Within GGA-PBEsol, ordered In0.5Al1.5NAs in Cm, No. 8 (at 1.5 gigapascals) is found to have a volume of 16.7 Å³ per atom. GeSi5 in P-3m1, No. 164 was studied in GFN1-xTB (tight binding), where its volume equals 22.3 Å³ per atom. SrAu2S2 in P-3m1, No. 164 was studied in r²SCAN, where its volume equals 22.9 Å³ per atom. ordered W0.625Mo0.375 in P4/mmm, No. 123 was studied in EAM (force field), where its volume equals 15.9 Å³ per atom. Within M06-SX, ordered Mg0.25Cd0.75Se0.25Te0.75 in P3m1, No. 156 is found to have a volume of 32.9 Å³ per atom. Pd6NiBi in P4/mmm, No. 123 (+2% uniaxial strain parallel to [001]) was studied in DFT-LDA, where its volume equals 14.8 Å³ per atom. InSbS2 in R3m, No. 160 was studied in r²SCAN+rVV10, where its volume equals 25.6 Å³ per atom. Within HISS, hafnium nitride in P6_3/mmc, No. 194 (-1.5% uniaxial strain parallel to [0001]) is found to have a volume of 11.4 Å³ per atom. Measurements on unstrained HfN (Fm-3m) find a volume of 11.53 Å³/atom (diffraction).